| compound | symmetry | case | method | remark | net spin moment [μ_B/atom] | experiment |
|---|---|---|---|---|---|---|
| MnCoNi4Al4 | P4mm | (001) plane strained biaxially by +3% | PBE | - | 0.47 | - |
| TiTaCo8Cu2 | R3m | uniaxially strained by -1% along [0001] | vdW-DF-C09 | doubtful | 0.47 | - |
| CuCrTe2 | P-3m1 | - | vdW-DF-cx | - | 0.78 | - |
| Mn3CoB4 | Pm | - | PBEsol | - | 0.70 | - |
| MnS | I-4m2 | +1% biaxial strain in the (001) plane | r²SCAN+rVV10 | - | 0.00 | - |
| Li3CrAl2O6 | P21/c | - | PBE+U | - | 0.25 | - |
| FeNi | R-3m | - | r2SCAN | - | 1.74 | Fe0.5Ni0.5 (alloy, Fm-3m): saturation moment per atom = 1.69 μB (experimental value quoted from Swartzendruber et al.) |
| LaYRu6Sn4 | P6/mmm | - | BLYP | doubtful | 0.16 | - |
| MgNiS2 | Fd-3m | in the MnNiS2 lattice | rVV10 | doubtful | 0.29 | - |
| fcc Fe | - | - | PBE | not the ground state | 1.02 | Fe (fcc, Fm-3m): saturation moment per atom = 2.5 μB (film, metastable fcc, epitaxial, high-spin, lattice constant 3.65 A) |
| Cu2CoAl | P-3m1 | - | PBEsol | - | 0.00 | - |
| Sr2Mn2O5 | Pbam | (010) plane strained biaxially by -1.5% | PBEsol | not the ground state | 0.89 | - |
| MnCoPd | P3m1 | - | PBE | - | 1.89 | - |
| RhCo4Ag | P-6 | - | PBEsol | - | 1.31 | - |
| HfVS2Se2 | - | sheet | WC | - | 0.18 | - |
| CoCu | C2/m | - | PBE | - | 0.79 | - |
| Ba2NiAlF9 | P21 | - | r2SCAN | - | 0.15 | - |
| spinel Co2TiO4 | Fd-3m | - | PBEsol | - | 0.86 | - |
| LiMnO2 | P2/c | at 2 GPa | PBE+U | - | 0.00 | - |
| Ni6GeO8 | P63mc | - | r2SCAN | - | 0.00 | - |
| RhCu | Pmma | - | PBE | - | 0.37 | - |
| Rb2KFeF6 | Fm-3m | - | PBE+U | - | 0.50 | - |
| CuWO4 | P-1 | uniaxially strained by -1% along [010] | PBE | doubtful | 0.17 | - |
| EuAl2Si2 | P-3m1 | - | r2SCAN | - | 1.38 | saturation moment per atom = 1.4 μB (single crystal, in a saturating field, 2 K, SQUID magnetisation) |